Computed values

Formula & Symmetry & Case & Functional & Volume [Å³ per atom] & lab value \\
\hline
pyrite-type PdSe$_{2}$ & - & initial space group Pbca & rVV10 & 21.2 & PdSe2 (Pbca): volume 21.20 Å³/atom (diffraction) \\
In$_{3}$CuAg$_{2}$Au$_{9}$ & P3m1 & pressure: 2 GPa & DFT-PBE & 20.3 & - \\
HfSO$_{5}$ & Pnma & - & DFT-r2SCAN & 15.8 & - \\
NbLiO$_{3}$ & C2/m & under uniaxial strain of -1.6% in the [100] direction & MACE-MPA-0 (machine-learned potential) & 12.5 & unstrained NbLiO3 (R3c): volume 10.62 Å³/atom (293 K, diffraction) \\
TaBaO$_{3}$ & Pm-3m & - & DFT-PBE & 14.0 & - \\
TiZrSn$_{2}$O$_{6}$ & P4mm & - & DFT-PBEsol & 13.5 & - \\
ordered PbS$_{0.5}$Se$_{0.5}$ & R-3m & - & DFT (LDA) & 26.2 & - \\
Y3Co2Ni7 & R-3m & - & DFT-PBE & 14.4 & - \\
Mn$_{2}$La$_{2}$O$_{7}$ & Fd-3m & - & SevenNet-l3i5 (machine-learned potential) & 12.8 & - \\
MgZn5O6 & Cm & - & BLYP & 12.8 & - \\
PdPt$_{3}$Ge$_{2}$Si$_{2}$ & Pm & - & DFT-PBEsol & 15.5 & - \\
Li2AuSb & F-43m & - & DFT-r2SCAN & 17.5 & volume 16.71 Å³/atom (diffraction) \\